Relaxed structures from a DFT study of Cu on Zr's site in ZrO2 (Pca21)

They can include metastable forms and reference structures, such as a clean host or a free molecule. Learned potentials proposed many of the starting structures, and made any amorphous part.

A periodic cell (CuO64Zr31, charge +3, net moment 2 μB), relaxed in HSE06 with forces of up to 0.30 eV/Å left:
96
Lattice="10.5722 0 0 5.2861 -10.1442 0 5.2861 0 -10.1948" pbc="T T T"
Cu 10.611 -9.977 -10.185
Zr 16.036 -8.945 -10.176
Zr 10.724 -3.913 -10.187
Zr 16.037 -3.831 -10.174
Zr 8.129 -1.177 -10.164
Zr 18.536 -6.213 -10.061
Zr 13.49 -6.092 -10.117
Zr 13.324 -1.217 -10.142
O 14.724 -9.983 -8.891
O 17.258 -5.214 -8.857
O 14.636 -4.89 -8.87
O 9.282 -4.815 -8.88
O 12.012 -0.153 -8.896
O 6.741 -0.047 -8.872
O 19.896 -10.024 -8.832
O 11.925 -5.351 -8.849
O 16.656 -7.856 -8.436
O 8.841 -7.298 -8.423
O 13.876 -7.322 -8.421
O 11.279 -2.902 -8.403
O 6.001 -2.817 -8.367
O 13.909 -2.24 -8.34
O 8.636 -2.135 -8.319
Zr 13.205 -9.048 -7.576
Zr 18.375 -8.955 -7.648
Zr 15.677 -6.271 -7.572
Zr 13.017 -3.874 -7.572
Zr 7.717 -3.799 -7.614
Zr 5.1 -1.177 -7.571
Zr 10.46 -1.22 -7.612
Zr 10.282 -6.048 -7.501
O 11.803 -0.15 -6.369
O 14.461 -9.991 -6.335
O 9.15 -9.94 -6.319
O 6.441 -5.226 -6.339
O 11.722 -5.181 -6.274
O 9.089 -4.875 -6.334
O 14.361 -4.935 -6.33
O 6.525 -0.157 -6.336
O 12.381 -7.849 -6.056
O 7.185 -7.908 -5.873
O 9.811 -7.267 -5.852
O 15.077 -7.323 -5.851
O 7.193 -2.852 -5.807
O 12.475 -2.833 -5.825
O 4.552 -2.194 -5.816
O 9.862 -2.198 -5.8
Zr 16.044 -8.96 -5.082
Zr 10.742 -8.943 -5.085
Zr 13.324 -6.275 -5.062
Zr 5.435 -3.857 -5.084
Zr 8.092 -1.199 -5.053
Zr 13.383 -1.189 -5.085
Zr 8.078 -6.299 -5.043
Zr 10.735 -3.831 -4.981
O 9.361 -9.964 -3.791
O 14.658 -9.965 -3.811
O 6.719 -5.228 -3.815
O 12.041 -5.229 -3.752
O 9.37 -4.928 -3.784
O 14.652 -4.871 -3.817
O 6.723 -0.161 -3.799
O 12.005 -0.179 -3.842
O 11.355 -7.888 -3.355
O 6.069 -7.924 -3.303
O 8.656 -7.311 -3.266
O 14.008 -7.294 -3.28
O 6.019 -2.864 -3.267
O 3.363 -2.205 -3.267
O 8.678 -2.232 -3.288
O 11.321 -2.876 -3.209
Zr 5.195 -6.191 -2.69
Zr 7.793 -9.054 -2.606
Zr 10.402 -1.178 -2.552
Zr 13.076 -8.969 -2.528
Zr 10.424 -6.262 -2.526
Zr 7.772 -3.874 -2.53
Zr 13.085 -3.89 -2.475
Zr 5.126 -1.194 -2.526
O 14.374 -10.048 -1.272
O 6.524 -5.276 -1.256
O 1.317 -0.263 -1.321
O 9.137 -9.938 -1.235
O 11.758 -5.25 -1.212
O 3.871 -5.1 -1.236
O 9.182 -4.823 -1.24
O 6.468 -0.157 -1.244
O 12.559 -7.901 -0.748
O 7.06 -7.835 -0.652
O 4.897 -7.312 -0.731
O 9.76 -7.283 -0.746
O 7.203 -2.902 -0.715
O 4.549 -2.249 -0.746
O 9.881 -2.163 -0.693
O 1.979 -2.919 -0.65
O 5.854 -7.829 -0.034
